BiSb5Se3Te6 (Cm), sheet, 1 layer by PET-OMat-S+D3(BJ) (machine-learned potential) -> cleavage energy Ecl 0.39 J/m^2
tetragonal Co2ZrSi2 (I4/mmm, #139), manganese at the cobalt position (Mn_Co), 1 out of 10 by DFT-PBE (remark: doubtful: it includes the strain energy of another functional's geometry) -> ΔE_sub 0.73 eV
monoclinic AlBN2 (Cm, #8) by HSE06@PBE -> computed widest band gap in the vicinity of the Fermi level 3.592 eV, computed gap between the highest occupied and lowest unoccupied levels 3.592 eV
hexagonal Na4MgInPb2 (P-6m2, #187) by DFT-PBE -> mean density of states in a window of roughly ±0.4 eV centred on EF 0.343 states/eV per atom
V2Cl (C222), (001) surface, 17.2 Å film by r2SCAN+rVV10 -> E_vac − EF 4.57 eV
GaAl2P3 (P3m1), (11-20) surface, 5.8 Å film by revPBE -> E_vac − E_CBM 4.96 eV
rhombohedral In2SeS (R3m, #160), nanosheet, 2 layers thick by PET-OMAD-S+D3(BJ) (machine-learned potential) -> cleavage energy Ecl 0.54 J/m^2
NbWS4, nanosheet by DFT-PBE -> mean density of states in a window of roughly ±0.4 eV centred on EF 0.435 states/eV per atom, mean in-plane stiffness (2D Young's modulus) 113.9 N/m
monoclinic HfZrS4 (C2/m, #12), nanosheet, 1L by vdW-DF-cx -> ionization potential (IP) 6.49 eV
C40 VSi2 (P6422) by DFT-PBE -> mean density of states in a window of roughly ±0.2 eV centred on EF 0.587 states/eV per atom
hexagonal TiMoN2 (P-6m2, #187), (11-20) surface, 8.7-Å-thick slab by DFT-PBEsol -> E_vac − EF 4.08 eV
trigonal In2AlAsSb2 (P3m1, #156), (11-20) surface, 6.7-Å-thick slab by PET-MAD-S 1.6+D3(BJ) (machine-learned potential) -> γ_surf 0.67 J/m^2
orthorhombic ZrAlB4 (Pmmm, #47), neutral zirconium-site vacancy (V_Zr), calculated in a cell of 24 atoms by DFT-PBE -> mean outward relaxation of the nearest neighbours around the defect -0.025 Å, largest host-atom relaxation distance 0.058 Å
gray antimony (Sb), neutral boron interstitial (B_i), 32-atom simulation cell, with respect to the elemental phases by DFT-PBE -> ΔEf 2.74 eV
Ga2AlB2N5 (Imm2), C substituting for N (next to 2 B), 1 in 25 by DFT-PBE -> a-axis length 2.902 Å, lattice parameter b 14.60 Å, c lattice constant 4.268 Å, average bond length at the dopant site (2 nearest neighbors) 1.618 Å, volume change per atom 0.629 %
wurtzite InAs (P63mc, #186) by DFT-PBEsol -> atomic volume 28.3 Å^3/atom [lab value: InAs (F-43m): volume 27.79 Å³/atom (diffraction)]
trigonal PdPtTe2 (P-3m1, #164) by PET-OMAD-S (machine-learned potential) (remark: without LO-TO splitting) -> highest Γ-point phonon frequency 176 cm^-1
pyrite-type SiAs2, tellurium at the arsenic position (Te_As), 1 out of 16 by DFT-r2SCAN -> mean density of states in a window of roughly ±0.4 eV centred on EF 0.175 states/eV per atom
hexagonal ZrBr3 (P63/mcm, #193), neutral zirconium-site vacancy (V_Zr), calculated in a cell of 24 atoms by PBE+D3(BJ) -> mean outward relaxation of the nearest neighbours around the defect 0.017 Å, largest host-atom relaxation distance 0.406 Å
Cs2TiCl3Br3 (R3m), (11-20) surface, 11.1 Å film by r2SCAN+rVV10 -> computed energy band gap 1.90 eV
MgAg2La, (110) film, about 10 Å thick (on the ordered crystal's own axes), with Ca for the outermost La by RPBE -> mean density of states in a window of roughly ±0.2 eV centred on EF 0.620 states/eV per atom
trigonal KMgNiO6I (P312, #149) by DFT-PBEsol -> atomic volume 15.0 Å^3/atom
trigonal InGa2As3 (P3m1, #156) by mBJ -> computed widest band gap in the vicinity of the Fermi level 0.546 eV, computed gap between the highest occupied and lowest unoccupied levels 0.546 eV
cubic Cr2VO4 (Fd-3m, #227) by PW91 -> net magnetization 1.25 μ_B/atom